Simulation summary

Crystal & Space group & Case & Theory & Remark & Result & experimental value \\
\hline
Sc2Ge2Te7 & C2/m & - & mTASK & - & theoretical band gap E_g 0.00 eV & - \\
rhombohedral FeYB2O6 & R-3, no. 148 & - & hybrid DFT (HSE06) & not the ground state & volume per atom 10.3 A^3/atom & - \\
tetragonal PtLa2O2 & I4/mmm, no. 139 & - & hybrid DFT (HSE06) & doubtful: it includes the strain energy of another functional's geometry & formation enthalpy -2.72 eV per atom & - \\
tetragonal AgK2LiO2 & I4/mmm, no. 139 & - & DFT (r2SCAN) & - & volume per atom 19.5 A^3/atom & - \\
SrCdSn2O6 & R3 & - & DFT (r2SCAN) & - & density ρ 6.369 g/cc; average nearest-neighbor distance 2.119 Å; lattice constant a 5.557 Å; c 15.60 Å; average distance between Cd and its 6 nearest neighbours 2.373 Å; average distance between Sr and its 6 nearest neighbours 2.518 Å & - \\
cubic HgMg3Te4 & P-43m, no. 215 & - & DFT-PBEsol & - & frequency of the lowest Γ-point optical mode (negative values denote imaginary frequencies) 30.74 cm⁻¹; average lattice thermal conductivity of the isotopically pure crystal at 300 K 2.283 W/(m K) & - \\
monoclinic La4N2S3 & C2/c, no. 15 & uniaxial ε_[010] = +3%, ε_⊥ = 0 & DFT-PBEsol & - & static dielectric constant ε_0 22.5 & - \\
Ta3MoSiP3 & Amm2 & - & DFT-PBEsol & - & Debye characteristic temperature from elastic data 452.6 K & - \\
tetragonal AgMgCa4 & P4/mmm, no. 123 & - & DFT-PBEsol & without LO-TO splitting & maximum zone-center phonon frequency (no LO-TO splitting) 193 cm⁻¹ & - \\
wurtzite cadmium telluride & P63mc, no. 186 & (11-20) in-plane biaxial strain of +1% & PBEsol+D3(BJ) & - & volume per atom 33.5 A^3/atom & unstrained CdTe (F-43m): volume 34.01 Å³/atom (diffraction) \\
monoclinic Pt2P3N & P21, no. 4 & under uniaxial strain of -4.5% in the [010] direction & MACE-MPA-0 (machine-learned potential) & without LO-TO splitting & maximum zone-center phonon frequency (no LO-TO splitting) 590 cm⁻¹ & - \\
tetragonal InCuMg2S4 & I-42m, no. 121 & - & DFT (LDA) & - & electron effective mass 0.18 m0 & - \\